Simulation summary

When B1 Li2 Pt3 (P4332) is measured, a = 6.755 Å (filled β-Mn type). We ran B3LYP on B1 Li2 Pt3 (P4332) and found that its lattice constant a is 6.879 Å. We ran DFT-PBE on Pr3Ga3Ge2O10S3 (P-62c) and found that its lattice constant a is 10.208 Å and its lattice constant c is 7.456 Å. As measured, EuRu4Sb12 (Im-3) has a = 9.282 Å (X-ray diffraction). When EuRu4Sb12 (Im-3) is calculated with r²SCAN+D3, the lattice constant a is 9.289 Å. In experiments on Fe2 Ge3 (P-4c2), a = 5.599, c = 8.953 Å (single crystal, 298 K, single-crystal X-ray diffraction). When Fe2 Ge3 (P-4c2) is calculated with BLYP, the lattice constant a is 5.649 Å and the lattice constant c is 9.294 Å. When Ag2 Nb1 P2 S8 (Pnma) is measured, a = 12.219, b = 26.372, c = 6.752 Å (diffraction, on the paper's own axes). When Ag2 Nb1 P2 S8 (Pnma) is calculated with r²SCANh, the lattice constant a is 12.403 Å, the lattice constant b is 26.622 Å and the lattice constant c is 6.798 Å. Experiment gives BaDy2CuO5 (Pnma) a = 12.206, b = 5.673, c = 7.136 Å (diffraction, on the paper's own axes). When green phase BaDy2CuO5 is calculated with r²SCAN+rVV10, the lattice constant a is 12.107 Å, the lattice constant b is 5.637 Å and the lattice constant c is 7.097 Å. When TiRh (P4/mmm) is measured, a = 2.951, c = 3.354 Å (diffraction). We ran HSEsol on L10 TiRh and found that its lattice constant a is 2.904 Å and its lattice constant c is 3.379 Å. Experimentally, Au2 Nb1 (P6/mmm) has a = 4.61, c = 2.72 Å (diffraction). We ran r²SCAN-L on Au2 Nb1 (P6/mmm) and found that its lattice constant a is 4.696 Å and its lattice constant c is 2.760 Å. When MgGa2S4 (magnesium thiogallate) (C2/c) is calculated with RPBE, the lattice constant a is 13.328 Å, the lattice constant b is 23.129 Å, the lattice constant c is 6.540 Å and the cell angle β is 107.95 degrees. As measured, CuCrO2 (R-3m) has a = 2.973, c = 17.086 Å (delafossite 3R, ceramic, 300 K, hexagonal setting, powder XRD). We ran optB86b-vdW on CuCrO2 (R-3m) and found that its lattice constant a is 2.931 Å and its lattice constant c is 17.351 Å. In the lab, Cd1 Se4 Sn1 Tl2 (I-42m) shows a = 8.048, c = 6.857 Å (X-ray diffraction). When Cd1 Se4 Sn1 Tl2 (I-42m) is calculated with vdW-DF3-opt2, the lattice constant a is 8.043 Å and the lattice constant c is 6.904 Å. In the lab, Ba3 Mg1 O9 Sb2 (P63/mmc) shows a = 5.844, c = 14.409 Å (diffraction). We ran r²SCAN+D4 on Ba3 Mg1 O9 Sb2 (P63/mmc) and found that its lattice constant a is 5.842 Å and its lattice constant c is 14.422 Å.